| crystal | space group | system | observed | method | remark | result |
|---|---|---|---|---|---|---|
| TaNb2N3 | #38 | - | - | PBE | - | unit-cell edge length a 5.584 angstrom; unit cell dimension b 2.976 angstrom; unit-cell parameter c 15.48 angstrom; mass density 10.55 g/cc; ⟨dNN⟩ 2.208 angstrom |
| half-Heusler LiInGe | - | - | - | PBE | - | ΔHf -0.2 eV/atom |
| CuPt-ordered InGaSb2 | - | - | - | PBE | - | atomic volume 33 Å³ per atom |
| Ga4AsSb3 | #38 | Amm2 chemical order, 42% hetero-pairs | - | r2SCAN | - | energy relative to the ordered Pmm2 structure 8.352 meV/atom |
| NbN | #186 | - | NbN (phase not stated): formation enthalpy = -237.7 kJ/mol (298 K) | PET-OMAD-S (machine-learned potential) | - | ΔHf -0.9 eV/atom |
| Hf3SnO8 | #71 | - | - | PBEsol | - | ΔHf -3.0 eV/atom |
| TaWSe4 | #59 | - | - | PBE+D3(BJ) | - | largest Se–ligand distance in the first coordination shell 2.593 angstrom |
| Ru3Ir2Co | #12 | (100) in-plane biaxial strain of +1% | - | PBEsol | - | atomic volume 13 Å³ per atom |
| Ga4AlAs5 | #44 | uniaxially strained by +0.75% along [010] | - | r2SCAN | - | atomic volume 23 Å³ per atom |
| Fe3Ga | #221 | with the lattice vectors of Fe3Si | unstrained Fe3Ga (Fm-3m): ordered moment = 1.7 μB (for Fe) | r2SCAN | - | density of states N(E) averaged over approximately EF ± 0.2 eV 0.327 states/eV per atom; mean Fermi velocity ⟨vF⟩ 3.760 10⁵ m/s; spin polarisation of the electronic states near the Fermi level -50.10 %; maximum atom-resolved spin moment 2.483 μ_B |
| BO2N | - | 2D sheet, uniaxial ΔL/L0 = -1% along the in-plane direction orthogonal to a shortest lattice vector | - | PBEsol | - | unit-cell edge length a 2.334 angstrom; unit cell dimension b 2.722 angstrom; ⟨dNN⟩ 1.434 angstrom; vertical distance between the top and bottom atoms 2.623 angstrom; shortest O nearest-neighbour distance 1.371 angstrom; largest O–ligand distance in the first coordination shell 1.497 angstrom |
| α-GeTe | #160 | - | GeTe (Fm-3m): volume = 27.16 Å³/atom (diffraction) | r2SCAN | - | atomic volume 28 Å³ per atom |
| NbTaAl10 | #149 | - | - | PBE | - | atomic volume 16 Å³ per atom |
| Sn7S2Se5 | #12 | with the lattice vectors of Ge7S2Se5 | - | PBEsol | - | density of states N(E) averaged over approximately EF ± 0.4 eV 0.154 states/eV per atom |
| Zr3ScN | #63 | - | - | PBE | - | density of states N(E) averaged over approximately EF ± 0.2 eV 0.654 states/eV per atom |
| Zr2S3Se | - | sheet, on the lattice of Sn2S3Se | - | r2SCAN | - | CBM depth below vacuum 5.3 eV |
| In6Cr2SnO8 | #71 | - | - | r2SCAN | - | magnetization M 0.5 μB/atom |
| Ca2ZrPtO6 | #12 | - | - | PBEsol | - | theoretical bandgap energy 1.3 eV |
| Ba2BiTaO6 | #25 | uniaxially strained by +3% along [001] | - | PET-MAD-S 1.6 (machine-learned potential) | - | strain energy 0.980 meV/atom; stress along the uniaxial loading direction (positive for tension) 0.401 GPa |
| PtSi | #186 | - | - | rVV10 | - | density of states N(E) averaged over approximately EF ± 0.2 eV 0.354 states/eV per atom; mean Fermi velocity ⟨vF⟩ 8.742 10⁵ m/s; structural energy difference relative to the Pnma form 175.2 meV/atom |
| Ge3Si | #115 | - | - | PBE | - | shear modulus (VRH average) 50.65 GPa; Young's modulus (Voigt–Reuss–Hill average) 121.6 GPa; elastic tensor component C11 142.1 GPa; elastic tensor component C12 18.71 GPa; elastic tensor component C13 42.12 GPa |
| W3VS8 | #187 | (0001) in-plane biaxial strain of -1.5% | - | PBE+D3(BJ) | - | unit-cell edge length a 3.103 angstrom; unit-cell parameter c 24.08 angstrom; mass density 7.101 g/cc; ⟨dNN⟩ 2.381 angstrom; shortest V nearest-neighbour distance 2.331 angstrom; largest V–ligand distance in the first coordination shell 2.331 angstrom |
| TlAlPAs | #25 | - | - | PBEsol+D3 | doubtful: the gap is so narrow that the bands may be inverted | mh* (harmonic average over directions) 0.061 m₀ |
| BiRuO3 | #161 | - | - | MACE-MPA-0 (machine-learned potential) | without LO-TO splitting | highest Γ-point phonon frequency 466 1/cm |